{"formula": "CdI2-type silicon disulfide", "case": "nanosheet, 2 monolayers", "xc": "r²SCAN+D3(BJ)", "electron affinity χ [eV]": 5.0}
{"formula": "Cd2ZnSeTe2", "sg": "Cm", "case": "(010)-oriented surface, 4.4 Å thick film", "xc": "DFT (LDA)", "electron affinity χ [eV]": 3.4}
{"formula": "RhSbS3", "case": "nanosheet", "xc": "HSE06+SOC", "electron affinity χ [eV]": 4.5}
{"formula": "In2SnMoO8", "sg": "Cmmm", "case": "(010)-oriented surface, 10.4 Å thick film", "xc": "DFT-HSE06", "electron affinity χ [eV]": 5.7}
{"formula": "SrSnS2F", "sg": "P4/nmm", "case": "(100)-oriented surface, 7.8 Å thick film", "xc": "DFT-HSE06", "electron affinity χ [eV]": 4.0}
{"formula": "molybdenum ditelluride", "sg": "P-6m2", "case": "nanosheet, 1 monolayer", "xc": "DFT-HSE06", "electron affinity χ [eV]": 3.7, "lab value": "MoTe2 (P63/mmc): electron affinity = 4.14 eV (film, 5.6 nm, UPS valence edge combined with the Tauc gap)"}
{"formula": "Pb7S2Se2Te3", "sg": "P-1", "case": "(100)-oriented surface, 8.9 Å thick film", "xc": "DFT-HSE06", "electron affinity χ [eV]": 3.9}
{"formula": "CuZnGaSe3", "sg": "Cm", "case": "(010) surface, 4.0 Å film", "xc": "HISS", "electron affinity χ [eV]": 3.2}
{"formula": "La2FeSnO6", "sg": "R-3", "case": "(11-20)-oriented surface, 5.8 Å thick film", "xc": "r²SCAN+rVV10", "remark": "not the ground state", "electron affinity χ [eV]": 3.9}
{"formula": "CdHg2S3", "sg": "Imm2", "case": "(100)-oriented surface, 8.3 Å thick film", "xc": "DFT-r2SCAN", "electron affinity χ [eV]": 4.7}
{"formula": "baryte-type cesium permanganate", "case": "(001)-oriented surface, 11.9 Å thick film", "xc": "DFT-PBEsol", "electron affinity χ [eV]": 5.1}
{"formula": "gallium(III) nitride", "case": "(110)-oriented film, thickness ≈ 8 Å, Sc substituted for the outermost Ga", "xc": "DFT (LDA)", "electron affinity χ [eV]": 2.5}
{"formula": "ZrS2Br2", "case": "Cl substituting for Br in a sheet, 6.25% Cl", "xc": "WC", "remark": "doubtful: the result may have an error that comes from the set-up or the analysis", "electron affinity χ [eV]": 4.6}
{"formula": "ordered Ga0.2Al0.8As", "sg": "I-4m2", "case": "(100)-oriented surface, 4.0 Å thick film", "xc": "DFT-HSE06", "electron affinity χ [eV]": 3.5}
{"formula": "TiSiC2", "sg": "P-4m2", "case": "(100)-oriented surface, 7.9 Å thick film", "xc": "HSE12s", "electron affinity χ [eV]": 3.7}
{"formula": "ordered PtS0.5Se1.5", "sg": "Pm", "case": "nanosheet, 2 monolayers", "xc": "r²SCAN+D3(BJ)", "remark": "doubtful", "electron affinity χ [eV]": 4.9}
{"formula": "Ca3Zn2As4", "sg": "C2/m", "case": "(010)-oriented surface, 8.2 Å thick film", "xc": "r²SCAN+SOC", "electron affinity χ [eV]": 3.6}
{"formula": "Sb4Se3Te3", "case": "sheet", "xc": "DFT (LDA)", "remark": "doubtful", "electron affinity χ [eV]": 4.9}
{"formula": "In2Ga4Te5Se", "case": "sheet", "xc": "DFT-r2SCAN", "remark": "doubtful", "electron affinity χ [eV]": 3.5}
{"formula": "ordered MoSe1.5Te0.5", "case": "neutral selenium-on-tellurium antisite defect in a sheet, supercell size: 36 atoms", "xc": "r²SCAN+D3(BJ)-ATM", "remark": "doubtful", "electron affinity χ [eV]": 4.2}
{"formula": "ordered HgSe0.5Te0.5", "sg": "P-4m2", "case": "(100)-oriented surface, 11.2 Å thick film", "xc": "HISS+SOC", "electron affinity χ [eV]": 4.5}
{"formula": "MgAgP", "sg": "F-43m", "case": "(110) surface, 8.6 Å film", "xc": "DFT-PBEsol", "electron affinity χ [eV]": 4.0}
{"formula": "lead hafnate", "sg": "P21/m", "case": "(010)-oriented surface, 5.1 Å thick film", "xc": "TASK", "electron affinity χ [eV]": 0.9}
{"formula": "KH2N", "sg": "P21212", "case": "(100)-oriented surface, 9.2 Å thick film", "xc": "DFT-PBEsol", "electron affinity χ [eV]": 1.3}
{"formula": "HfPt2S6", "sg": "R-3", "case": "nanosheet, 3 monolayers", "xc": "HISS+SOC", "electron affinity χ [eV]": 4.4}
{"formula": "MgSnCoF6", "sg": "P312", "case": "(11-20) surface, 10.6 Å film", "xc": "HISS", "electron affinity χ [eV]": 1.9}
{"formula": "sodium azide", "sg": "R-3m", "case": "(10-10)-oriented surface, 8.4 Å thick film", "xc": "DFT (LDA)", "electron affinity χ [eV]": 2.4}
{"formula": "ordered CdS0.4Se0.6", "sg": "C2", "case": "(100)-oriented surface, 14.2 Å thick film", "xc": "DFT-PBEsol", "electron affinity χ [eV]": 5.0}
{"formula": "InAlPSb", "sg": "R3m", "case": "(11-20)-oriented surface, 10.5 Å thick film", "xc": "DFT-PBEsol", "electron affinity χ [eV]": 4.3}
{"formula": "Hf2Pt2S3Se5", "case": "nanosheet", "xc": "WC", "remark": "doubtful", "electron affinity χ [eV]": 4.9}
{"formula": "NaMg2AlSe4", "sg": "I-42m", "case": "(100)-oriented surface, 15.7 Å thick film", "xc": "BLYP+D3", "electron affinity χ [eV]": 3.4}
{"formula": "La2Se3", "sg": "P21/m", "case": "(110) surface, 11.3 Å film", "xc": "OFR2", "electron affinity χ [eV]": 4.1}